[DFT-LDA] Sn2CGe (P63mc), -3.6% biaxial strain in the (10-10) plane: density of states N(E) averaged over approximately E_F ± 0.2 eV = 0.141 states/eV per atom, strain-induced change in total energy = 30.52 meV per atom, mean in-plane stress (negative in compression) = -6.831 GPa
[DFT (PBEsol)] IrO4Tl4 (C2/m): average volume per atom = 19.6 Å³/atom
[AM05] antiperovskite OPbSr3 (Pm-3m), biaxial ε_∥ = -2%, (110) plane: average volume per atom = 26.2 Å³/atom [experiment: unstrained OPbSr3 (Pm-3m): volume = 27.32 Å³/atom (diffraction)]
[DFT (PBEsol)] Ag2ZnSnS4 (I-42m), +1.5% biaxial strain in the (001) plane, other dimensions held: strain-induced change in total energy = 4.065 meV per atom, mean in-plane stress (negative in compression) = 1.888 GPa
[HSE06 hybrid DFT] strontium zincate (SrZnO2) (R-3m): computed energy band gap = 3.87 eV [experiment: SrZnO2 (Pnma): band gap = 3.95 eV (nanostructure, optical absorption edge)]
[r²SCAN+SOC] ScCoIr2B2 (Cccm), +2% biaxial strain in the (010) plane: density of states N(E) averaged over approximately E_F ± 0.4 eV = 0.429 states/eV per atom, strain-induced change in total energy = 12.90 meV per atom, mean in-plane stress (negative in compression) = 8.417 GPa
[DFT (PBEsol)] Ni4PdSr (P-6m2): density of states N(E) averaged over approximately E_F ± 0.2 eV = 1.144 states/eV per atom, spin polarization ratio near the Fermi energy = -46.78 %, G_Hill = 57.41 GPa, Young's modulus E in the Hill approximation = 149.7 GPa, single-crystal elastic constant C11 = 180.9 GPa, single-crystal elastic constant C12 = 83.85 GPa
[DFT (PBEsol)] Ca2S3Y (P-3m1), +3% uniaxial strain parallel to [0001] (remark: without LO-TO splitting): highest optical phonon frequency at Γ = 302 1/cm
[r²SCANh] Al3PSb2 (I-4m2), biaxial ε_∥ = -0.5%, (110) plane: computed E_g^dir = 1.614 eV
[r2SCAN meta-GGA] MnRhTe (F-43m): magnetic moment per atom = 1.37 μB per atom
[TM] lutetium orthoniobate (LuNbO4) (C2/m): computed energy band gap = 3.40 eV
[HSE06+D3] orthorhombic SiS2 (Ibam), +1.5% uniaxial strain along [100]: computed E_g^dir = 4.486 eV
[DFT (PBEsol)] In3Ni2 (P-3m1): phonon-limited in-plane resistivity ρ_ab at 300 K = 6.424 μΩ·cm, c-axis resistivity due to electron-phonon scattering at 300 K = 9.448 μΩ·cm, dimensionless electron–phonon coupling λ_el-ph = 0.158, mean free path of electrons at 300 K = 20.96 nm
[DFT (PBEsol)] GaNbO4 (I-4m2): average volume per atom = 12.2 Å³/atom [experiment: GaNbO4 (C2): volume = 12.59 Å³/atom (diffraction)]
[HISS] As3Nb3PSb2Ta3 (C2), at p = 4 GPa: computed energy band gap = 0.00 eV
[HISS] AsGa3InN3 (Cm), biaxial ε_∥ = +2%, (010) plane: computed energy band gap = 0.00 eV
[HSE06 hybrid DFT] Ba2BiIrO6 (P-1): maximum local spin moment = 1.045 μB
[AM05] CoIrSi2Y (I-4m2): heat of formation = -1.02 eV per atom
[PET-OMat-S (machine-learned potential)] silver aluminum ditelluride (AgAlTe2) (Pmn21), biaxial ε_∥ = +1.6%, (100) plane: average volume per atom = 32.4 Å³/atom [experiment: unstrained AgAlTe2 (I-42d): volume = 29.31 Å³/atom (diffraction)]
[r2SCAN meta-GGA] As3In4N (Pm-3m): computed energy band gap = 0.00 eV
[MS-B86bl] BiSc2Se (R-3m), at the lattice parameters of In2BiSe: computed energy band gap = 0.00 eV
[r2SCAN meta-GGA] ordered Cd0.75Hg0.25S0.75Se0.25 (P3m1) (remark: without LO-TO splitting): highest optical phonon frequency at Γ = 286 1/cm
[HSE06+BSE] AsRbS2 (Cc), ε_biax = +2% in the (010) plane, all other strains zero: lowest direct exciton binding energy = 1.039 eV, lowest optically allowed excitonic transition energy = 1.830 eV
[PET-MAD-S 1.6 (machine-learned potential)] N4NbRuTi2 (P3m1): lowest Γ-point phonon frequency excluding acoustic modes (imaginary reported as negative) = 130.6 1/cm
[optB88-vdW] As2Ba3Br3PSr3 (Cm), biaxial ε_∥ = +2.4%, (010) plane: computed energy band gap = 1.34 eV
[r2SCAN meta-GGA] ordered In0.25Ga0.75As0.5Sb0.5 (R3m), biaxial ε_∥ = -1.5%, (11-20) plane: strain component in the direction normal to (11-20) = 1.016 %
[MS-B86bl] Co2Ge2TaTi (P4mm): average volume per atom = 13.8 Å³/atom
[HSE06 hybrid DFT] HgPb3Se2Te2 (R3m): average volume per atom = 30.9 Å³/atom
[r²SCAN+SOC] HfV5 (P-3m1): average volume per atom = 14.7 Å³/atom
[r2SCAN meta-GGA] BiCd2Li4Mg2Sb3 (Fmm2): heat of formation = -0.55 eV per atom
[PET-OMAD-S (machine-learned potential)] Cu2SiTe3 (Imm2): average volume per atom = 25.6 Å³/atom
[DFT (PBEsol)] ordered Sr0.5Ca0.5Se3 (P-4), at the lattice parameters of SrCaS6 (remark: doubtful): static k value = 25.8